DFT results

- tetradymite-type Bi2Te2Se, +1.8% shear, axes [11-20] and [1-100]: rev-vdW-DF2 computed lowest direct band-gap energy E_dir 0.163 eV; vs lab value: unstrained Bi2Te2Se (kawazulite, rhombohedral tetradymite-type, R-3m): band gap = 0.3 eV (single crystal, 295 K, infrared reflectance with Kramers-Kronig analysis)